{"compound": "ZnMg6S2Se5", "space_group": "R3m, No. 160", "method": "PET-OMAD-S (machine-learned potential)", "shear modulus (Hill average) [GPa]": 15.17, "Young's modulus (Hill average) [GPa]": 41.36, "elastic constant C11 [GPa]": 75.18, "elastic constant C12 [GPa]": 39.97, "elastic constant C13 [GPa]": 35.19, "elastic constant C33 [GPa]": 82.54}
{"compound": "TiCrMo intermetallic", "space_group": "Imma, No. 74", "method": "MACE-MPA-0 (machine-learned potential)", "shear modulus (Hill average) [GPa]": 54.15, "Young's modulus (Hill average) [GPa]": 147.6, "highest zone-centre vibration of the computed cell [cm⁻¹]": 280.0, "energy of mixing from TiCr2 and TiMo2 in the Fd-3m structure [meV/atom]": 45.83, "Poisson's ratio (Hill average)": 0.363, "longitudinal speed of sound in a polycrystal [km/s]": 5.916}
{"compound": "CaNb2O6 (calcium niobium oxide)", "space_group": "C2/m, No. 12", "method": "PET-MAD-S 1.6 (machine-learned potential)", "shear modulus (Hill average) [GPa]": 47.74, "Young's modulus (Hill average) [GPa]": 123.1, "Poisson's ratio (Hill average)": 0.289, "longitudinal speed of sound in a polycrystal [km/s]": 6.105, "transverse speed of sound in a polycrystal [km/s]": 3.323, "elastic Debye temperature [K]": 460.8}
{"compound": "Zn5S2Te3", "space_group": "R3m, No. 160", "method": "Stillinger-Weber (force field)", "shear modulus (Hill average) [GPa]": 34.05, "Young's modulus (Hill average) [GPa]": 90.53, "elastic constant C11 [GPa]": 160.6, "elastic constant C12 [GPa]": 78.58, "elastic constant C13 [GPa]": 54.59, "elastic constant C33 [GPa]": 116.8}
{"compound": "CaAl2S4 (calcium aluminum sulfide)", "space_group": "I422, No. 97", "method": "SG4", "shear modulus (Hill average) [GPa]": 26.57, "Young's modulus (Hill average) [GPa]": 66.29, "elastic constant C11 [GPa]": 61.83, "elastic constant C12 [GPa]": 29.54, "elastic constant C13 [GPa]": 20.53}
{"compound": "AgZn2AlTe4 (silver zinc aluminum telluride)", "space_group": "I-42m, No. 121", "method": "PET-OMat-S (machine-learned potential)", "shear modulus (Hill average) [GPa]": 18.37, "Young's modulus (Hill average) [GPa]": 48.09, "elastic constant C11 [GPa]": 58.16, "elastic constant C12 [GPa]": 34.34, "elastic constant C13 [GPa]": 34.11, "elastic constant C33 [GPa]": 56.09}
{"compound": "Cs2AuBr (cesium gold bromide)", "space_group": "R3m, No. 160", "method": "PET-MAD-S 1.6 (machine-learned potential)", "shear modulus (Hill average) [GPa]": 5.27, "Young's modulus (Hill average) [GPa]": 13.45, "elastic constant C11 [GPa]": 14.60, "elastic constant C12 [GPa]": 7.20, "elastic constant C13 [GPa]": 7.03, "elastic constant C33 [GPa]": 19.18}
{"compound": "InCd2AgSe2S2", "space_group": "Fmm2, No. 42", "method": "PET-OMat-S+D3(BJ) (machine-learned potential)", "shear modulus (Hill average) [GPa]": 14.70, "Young's modulus (Hill average) [GPa]": 40.40, "Poisson's ratio (Hill average)": 0.374, "longitudinal speed of sound in a polycrystal [km/s]": 3.723, "transverse speed of sound in a polycrystal [km/s]": 1.670, "elastic Debye temperature [K]": 188.4}
{"compound": "ZnCdMgSe2S", "space_group": "P1, No. 1", "method": "SevenNet-l3i5 (machine-learned potential)", "shear modulus (Hill average) [GPa]": 16.49, "Young's modulus (Hill average) [GPa]": 44.55, "highest zone-centre vibration of the computed cell [cm⁻¹]": 320.4, "energy of mixing from MgCdZnSe3 and MgCdZnS3 in the Cm structure [meV/atom]": 0.656, "Poisson's ratio (Hill average)": 0.350, "longitudinal speed of sound in a polycrystal [km/s]": 4.103}
{"compound": "GaAlAs2 (gallium aluminum arsenide)", "space_group": "P21/m, No. 11", "method": "PBEsol", "shear modulus (Hill average) [GPa]": 37.45, "Young's modulus (Hill average) [GPa]": 94.29, "Poisson's ratio (Hill average)": 0.259, "Vickers hardness (empirical estimate) [GPa]": 5.655, "longitudinal speed of sound in a polycrystal [km/s]": 5.122}
{"compound": "PbSnGe2Si2", "space_group": "P-1, No. 2", "method": "MACE-MPA-0 (machine-learned potential)", "shear modulus (Hill average) [GPa]": 19.66, "Young's modulus (Hill average) [GPa]": 51.99, "highest zone-centre vibration of the computed cell [cm⁻¹]": 338.6, "energy of mixing from SnGeSi and PbGeSi in the C2/m structure [meV/atom]": 9.340, "Poisson's ratio (Hill average)": 0.322, "longitudinal speed of sound in a polycrystal [km/s]": 3.680}
{"compound": "TlSiP", "space_group": "R3m", "method": "r²SCAN", "shear modulus (Hill average) [GPa]": 37.58, "Young's modulus (Hill average) [GPa]": 94.39, "elastic constant C11 [GPa]": 114.3, "elastic constant C12 [GPa]": 40.01, "elastic constant C13 [GPa]": 31.08, "elastic constant C33 [GPa]": 148.9}
{"compound": "MgMnCr4Se8 (magnesium manganese chromium selenide)", "space_group": "F-43m, No. 216", "method": "MACE-MPA-0 (machine-learned potential)", "shear modulus (Hill average) [GPa]": 20.14, "Young's modulus (Hill average) [GPa]": 54.69, "elastic constant C11 [GPa]": 83.07, "elastic constant C12 [GPa]": 54.38, "elastic constant C44 [GPa]": 25.29, "Poisson's ratio (Hill average)": 0.357}
{"compound": "YZrCu2In2 intermetallic", "space_group": "P-6m2, No. 187", "method": "PET-MAD-S 1.6 (machine-learned potential)", "shear modulus (Hill average) [GPa]": 44.87, "Young's modulus (Hill average) [GPa]": 114.9, "elastic constant C11 [GPa]": 151.2, "elastic constant C12 [GPa]": 75.43, "elastic constant C13 [GPa]": 55.54, "elastic constant C33 [GPa]": 119.8}
{"compound": "LaAgGa6 intermetallic", "space_group": "P4/mmm, No. 123", "method": "PET-OMAD-S (machine-learned potential)", "shear modulus (Hill average) [GPa]": 15.75, "Young's modulus (Hill average) [GPa]": 43.87, "elastic constant C11 [GPa]": 76.80, "elastic constant C12 [GPa]": 70.69, "elastic constant C13 [GPa]": 52.15, "elastic constant C33 [GPa]": 111.7}
{"compound": "AuAgBr3Cl", "space_group": "Cc, No. 9", "method": "SevenNet-0+D3(BJ) (machine-learned potential)", "shear modulus (Hill average) [GPa]": 4.36, "Young's modulus (Hill average) [GPa]": 11.89, "highest zone-centre vibration of the computed cell [cm⁻¹]": 292.1, "energy of mixing from AgAuCl4 and AgAuBr4 in the C2/c structure [meV/atom]": -5.895, "Poisson's ratio (Hill average)": 0.364}
{"compound": "Cd3Zn2Se3STe", "space_group": "Cm", "method": "Stillinger-Weber (force field)", "shear modulus (Hill average) [GPa]": 30.18, "Young's modulus (Hill average) [GPa]": 77.62, "highest zone-centre vibration of the computed cell [cm⁻¹]": 404.2, "energy of mixing from Cd3Zn2Se4Te and Cd3Zn2S4Te in the Imm2 structure [meV/atom]": 4.118, "Poisson's ratio (Hill average)": 0.286, "longitudinal speed of sound in a polycrystal [km/s]": 4.280}
{"compound": "Al3NPAs", "space_group": "P3m1, No. 156", "method": "MACE-MPA-0 (machine-learned potential)", "shear modulus (Hill average) [GPa]": 33.65, "Young's modulus (Hill average) [GPa]": 90.40, "elastic constant C11 [GPa]": 127.5, "elastic constant C12 [GPa]": 68.97, "elastic constant C13 [GPa]": 69.19, "elastic constant C33 [GPa]": 219.8}
{"compound": "Te", "space_group": "P3121, No. 152", "system": "under an applied pressure of 1.5 GPa", "experimental value": "Te (A8, P3121) at ambient pressure: shear modulus = 16.7 GPa; Te (P3121) at ambient pressure: Young's modulus = 41 GPa, C12 = 9 GPa (single crystal, 293 K, ultrasonic); Te (trigonal, P3121) at ambient pressure: C11 = 34.4 GPa (single crystal, 298 K), C13 = 25.7 GPa (single crystal, 298 K)", "method": "r²SCAN", "shear modulus (Hill average) [GPa]": 18.64, "Young's modulus (Hill average) [GPa]": 46.31, "elastic constant C11 [GPa]": 41.39, "elastic constant C12 [GPa]": 11.71, "elastic constant C13 [GPa]": 28.68}
{"compound": "TiO2(B)", "space_group": "C2/m, No. 12", "experimental value": "TiO2 (P42/mnm): longitudinal speed of sound = 9.26 km/s (Voigt-Reuss-Hill average of measured elastic constants); TiO2 (phase not stated): Poisson's ratio = 0.28 (polycrystal, 298 K); TiO2 (rutile, P42/mnm): Young's modulus = 290 GPa; TiO2 (tetragonal): shear modulus = 113 GPa (293 K, polycrystal average from single-crystal data)", "method": "PBEsol", "shear modulus (Hill average) [GPa]": 64.11, "Young's modulus (Hill average) [GPa]": 173.3, "energy relative to the anatase structure [meV/atom]": 1.37, "Poisson's ratio (Hill average)": 0.351, "longitudinal speed of sound in a polycrystal [km/s]": 8.658}
{"compound": "PdNi3Ge2 (palladium nickel germanide)", "space_group": "P4mm, No. 99", "method": "PET-OMat-S (machine-learned potential)", "shear modulus (Hill average) [GPa]": 32.33, "Young's modulus (Hill average) [GPa]": 90.95, "elastic constant C11 [GPa]": 185.2, "elastic constant C12 [GPa]": 159.3, "elastic constant C13 [GPa]": 124.9, "elastic constant C33 [GPa]": 282.2}
{"compound": "Na2CaMgAs2 (sodium calcium magnesium arsenide)", "space_group": "P-4m2, No. 115", "method": "PET-OMat-S (machine-learned potential)", "shear modulus (Hill average) [GPa]": 9.87, "Young's modulus (Hill average) [GPa]": 26.40, "elastic constant C11 [GPa]": 53.30, "elastic constant C12 [GPa]": 6.42, "elastic constant C13 [GPa]": 18.01, "elastic constant C33 [GPa]": 52.32}
{"compound": "LiNaNb2O6 (lithium sodium niobium oxide)", "space_group": "Pmm2, No. 25", "method": "MACE-MPA-0 (machine-learned potential)", "shear modulus (Hill average) [GPa]": 43.30, "Young's modulus (Hill average) [GPa]": 108.4, "Poisson's ratio (Hill average)": 0.251, "longitudinal speed of sound in a polycrystal [km/s]": 5.814, "transverse speed of sound in a polycrystal [km/s]": 3.350, "elastic Debye temperature [K]": 466.1}
{"compound": "Mg2CdZnO4 (magnesium cadmium zinc oxide)", "space_group": "R-3m, No. 166", "method": "LDA", "shear modulus (Hill average) [GPa]": 95.32, "Young's modulus (Hill average) [GPa]": 242.8, "elastic constant C11 [GPa]": 307.8, "elastic constant C12 [GPa]": 110.7, "elastic constant C13 [GPa]": 112.1}